According to rSCAN, CsAlSe2 [C2/c] has a CBM effective mass of 0.28 m0.
According to HSE, Zr₂CuAu₃ [No. 99] has a calculated VBM–CBM gap of 0.0 eV.
According to r²SCAN, Sc3HfCo4 [Pmmm] (+1.5% biaxial strain in the (001) plane, other dimensions held) has a density of states within about 0.2 eV of the Fermi energy of 0.351 states/eV per atom, a spin polarisation of the electronic states near the Fermi level of 40.13 % and a maximum local spin moment of 1.099 μ_B.
According to PET-MAD-S 1.6 (machine-learned potential), W [No. 229] has a volume per atom of 16 Å3/atom. When it is measured, the volume is 15.85 Å³/atom (diffraction).
According to HLE16, Ba₂Na₄Sn₂SeS₅Te₂ [No. 8] has a directionally averaged hole effective mass (harmonic mean) of 1.827 m0.
At the HSE level, MgHg2S3 [Cm] (Imm2 order) shows a median ħω of optical transitions of 6.396 eV and an energy relative to the ordered Cc structure of -0.112 meV per atom.
According to HSE, CsZn₄As₃ [No. 123] has a calculated minimum direct band gap of 0.603 eV.
According to LDA+U, NaLaTl₂I₆ [No. 146] (remark: doubtful) has a CBM effective mass of 8.58 m0.